crystal & space group & system & functional & remark & result & measured \\
\hline
ReMoS₂Se₂ & Cm, #8 & sheet, layer number N = 1 & DFT-r2SCAN & doubtful & work function 4.86 eV & - \\
PtCrTe₂ & P3̄m1, #164 & (101̄0) facet, 10.9 Å thin film & DFT-PBEsol & doubtful: the cells may differ in a second way, such as a distortion that only some of them made, so their differences needn't come from the stated change & surface energy 0.44 J/m2 & - \\
MgNi & Pm3̄m, #221 & - & SevenNet-l3i5 (machine-learned potential) & - & volume 14.0 Å³/atom & - \\
RuGeO₄ & Cmmm, #65 & - & SevenNet-l3i5 (machine-learned potential) & - & bulk modulus 224 GPa & - \\
Li₃PSe₄ & I4̄2m, #121 & (100) facet, 14.9 Å thin film & TPSS & doubtful: it includes the strain energy of another functional's geometry & surface energy 0.33 J/m2 & - \\
ZnTe & P6₃mc, #186 & neutral Zn antisite on the Te site (Zn_Te) (site 1 of 2), supercell of 32 atoms & DFT-PBEsol & - & mean outward shift of the defect site's first shell of neighbours -0.068 Å; largest shift of a host atom 0.124 Å & - \\
GaInSc₂O₆ & R3, #146 & neutral Ga self-interstitial (Gaᵢ), relative to the pure elements, supercell of 40 atoms & MACE-MPA-0+D3(BJ) (machine-learned potential) & - & defect formation energy 3.37 eV & - \\
CuScS₂ & P3m1, #156 & (112̄0) facet, 9.3 Å thin film & HSEsol & - & calculated band gap 2.05 eV & bulk CuScS2 (P3m1): band gap = 1.8 eV (optical absorption) \\